Computed values

Stillinger-Weber (force field) run on Hg4SeS3 (P-43m, no. 215) finished: bulk modulus = 64 GPa
MACE-MPA-0 (machine-learned potential) run on Ti2NbMoS8 (titanium niobium molybdenum sulfide) (C2/m, no. 12) finished: bulk modulus = 53 GPa
DFT (LDA) run on GaAlSb2 (P3m1) finished: bulk modulus = 56 GPa
MACE-MPA-0 (machine-learned potential) run on KLiTa2O6 (Pmm2) finished: bulk modulus = 139 GPa
GFN1-xTB (tight binding) run on In5Al2P4As3 (R3m, no. 160) finished: bulk modulus = 61 GPa
PET-OMAD-S (machine-learned potential) run on LiPtIn2 (Fm-3m) finished: bulk modulus = 94 GPa
DFT-PBE run on cubic barium stannate (Pm-3m, no. 221), starting symmetry: Pmmm finished: bulk modulus = 119 GPa [lab value: bulk modulus = 145.87 GPa (ceramic, 298 K, 95% dense, derived from measured E and G)]
PET-MAD-S 1.6 (machine-learned potential) run on Sn3Ge4Te7 (C2/m, no. 12) finished: bulk modulus = 40 GPa
DFT-r2SCAN run on IrSi (P213) finished: bulk modulus = 269 GPa
MACE-MPA-0 (machine-learned potential) run on Hf2MoWSi8 (hafnium molybdenum tungsten silicide) (C222, no. 21) finished: bulk modulus = 186 GPa
PET-MAD-S 1.6 (machine-learned potential) run on Sc4AsN3 (Cm) finished: bulk modulus = 81 GPa
GFN1-xTB (tight binding) run on CSi3 (Fmm2, no. 42) finished: bulk modulus = 123 GPa
PET-OMat-S (machine-learned potential) run on Co3IrSi4 (cobalt iridium silicide) (R3, no. 146) finished: bulk modulus = 220 GPa
GFN1-xTB (tight binding) run on WMo3S8 (tungsten molybdenum sulfide) (Pmm2, no. 25) (remark: doubtful: it relaxed to a cell whose proportions differ from the given one's by over 8%) finished: bulk modulus = 56 GPa
MACE-MPA-0 (machine-learned potential) run on ilmenite-type ZnGeO3 (R-3) finished: bulk modulus = 161 GPa
DFT-PBEsol run on alpha-chromium finished: bulk modulus = 285 GPa [lab value: bulk modulus = 160.2 GPa]
DFT-PBEsol run on Ru-Al compound RuAl2 (Fddd, no. 70) finished: bulk modulus = 180 GPa
SevenNet-0 (machine-learned potential) run on TiWC2 (P4/mmm) finished: bulk modulus = 343 GPa
EAM (force field) run on omega-titanium finished: bulk modulus = 107 GPa [lab value: bulk modulus = 107 GPa (equation of state from high pressure-temperature diffraction)]
PET-OMAD-S (machine-learned potential) run on InGa4YN6 (indium gallium yttrium nitride) (Cm, no. 8) finished: bulk modulus = 152 GPa
PET-MAD-S 1.6 (machine-learned potential) run on B2CS (R3m, no. 160) finished: bulk modulus = 174 GPa
DFT-PBEsol run on Cr3AlN (chromium aluminum nitride) (Pm-3m, no. 221), cell parameters taken from Cr3GaN finished: bulk modulus = 262 GPa
DFT-PBE run on BaSrZr2O6 (barium strontium zirconium oxide) (Pmm2, no. 25) finished: bulk modulus = 142 GPa
PET-MAD-S 1.6 (machine-learned potential) run on Hf3TiAl2C2 (hafnium titanium aluminum carbide) (P3m1, no. 156) finished: bulk modulus = 132 GPa